First-principles data

r2SCAN+rVV10 gives a (100)-oriented Ti2Co2In surface (#127) (10.5 Å film) a density of states within about 0.2 eV of the Fermi level of 0.730 states/eV per atom.

PBEsol gives a (110)-oriented V5Mo4Rh surface (#123) (4.3 Å film) a density of states within about 0.2 eV of the Fermi level of 1.347 states/eV per atom.

LDA gives a (10-10)-oriented YSc2Al6 surface (#191) (20.1 Å film) a density of states within about 0.2 eV of the Fermi level of 0.475 states/eV per atom.

rMS-RPBEl gives Cu2PS4 (#121) a density of states within about 0.2 eV of the Fermi level of 0.950 states/eV per atom.

r²SCAN gives a (101)-oriented NiSi surface (#123) (10.1 Å film) a density of states within about 0.2 eV of the Fermi level of 0.319 states/eV per atom.

HSE06 predicts that D03 Fe3Ge has a density of states within about 0.2 eV of the Fermi level of 0.711 states/eV per atom, a spin polarisation near the Fermi level of -68.99 % and a largest spin moment on one atom of 2.916 μB. Measurements on Fe3Ge (Pm-3m) find an ordered moment of 2.2 μB (for Fe, magnetization and Mossbauer spectroscopy).

PBEsol predicts that a (010)-oriented WRh2 surface (#62) (4.3 Å film) has a density of states within about 0.2 eV of the Fermi level of 1.164 states/eV per atom.

PBEsol predicts that Rh4NiZn (#12) has a density of states within about 0.2 eV of the Fermi level of 1.441 states/eV per atom, a shear modulus (Hill average) of 106.6 GPa, a Young's modulus (Hill average) of 279.8 GPa, a Poisson's ratio (Hill average) of 0.313, a longitudinal speed of sound in a polycrystal of 5.847 km/s and a transverse speed of sound in a polycrystal of 3.053 km/s.

HISS gives a (100)-oriented Fe8Co2Si surface (#12) (13.7 Å film) a density of states within about 0.2 eV of the Fermi level of 0.195 states/eV per atom, a spin polarisation near the Fermi level of 14.38 % and a largest spin moment on one atom of 3.282 μB.

BEEF-vdW predicts that a (101)-oriented Ca5Ag4Zn surface (#123) (10.7 Å film) has a density of states within about 0.2 eV of the Fermi level of 0.699 states/eV per atom.

r2SCAN+D3(BJ)-ATM gives a (11-20)-oriented Mg2InN surface (#166) (8.0 Å film) (remark: doubtful) a density of states within about 0.2 eV of the Fermi level of 0.167 states/eV per atom.

r²SCAN gives a (110)-oriented AuCuIn surface (#107) (9.6 Å film) (remark: doubtful) a density of states within about 0.2 eV of the Fermi level of 0.301 states/eV per atom.

HSE06 predicts that a (110)-oriented La3ScZn4 surface (#123) (12.3 Å film) has a density of states within about 0.2 eV of the Fermi level of 0.727 states/eV per atom.

HSE06 predicts that a (11-20)-oriented Pt2PdSi4 surface (#166) (9.6 Å film) has a density of states within about 0.2 eV of the Fermi level of 0.230 states/eV per atom.

TM predicts that a (001)-oriented TiRuO4 surface (#14) (9.7 Å film) has a density of states within about 0.2 eV of the Fermi level of 0.379 states/eV per atom.

r²SCAN predicts that a (0001)-oriented MgNi2Cu3 surface (#166) (12.5 Å film) (remark: doubtful) has a density of states within about 0.2 eV of the Fermi level of 0.714 states/eV per atom.

PBEsol gives a (10-10)-oriented Sc3CoAl3Sn2 surface (#189) (12.0 Å film) a density of states within about 0.2 eV of the Fermi level of 0.575 states/eV per atom.

r2SCAN+D3(BJ) gives the (010) surface of TaMoN (Cm) (4.4 Å film) a density of states within about 0.2 eV of the Fermi level of 0.463 states/eV per atom.

r²SCAN gives a (010)-oriented Sr2Ir2CuSi3 surface (#38) (4.2 Å film) a density of states within about 0.2 eV of the Fermi level of 0.356 states/eV per atom.

PBEsol predicts that the (100) surface of ScZr2Ni2 (P4/mbm) (3.6 Å film) has a density of states within about 0.2 eV of the Fermi level of 1.406 states/eV per atom.

LDA gives a (110)-oriented Ta3Cr surface (#123) (4.5 Å film) (remark: doubtful) a density of states within about 0.2 eV of the Fermi level of 1.524 states/eV per atom.

LDA gives the (110) surface of HfTiPdCu (P4mm) (9.1 Å film) a density of states within about 0.2 eV of the Fermi level of 0.744 states/eV per atom.

vdW-DF3-opt1 gives a (100)-oriented film of TiIrAu (about 13 Å thick (on the ordered crystal's own axes)) a density of states within about 0.2 eV of the Fermi level of 0.843 states/eV per atom.

HSE06 predicts that a (0001)-oriented Au3SnBi3 surface (#148) (11.3 Å film) (remark: doubtful) has a density of states within about 0.2 eV of the Fermi level of 0.413 states/eV per atom.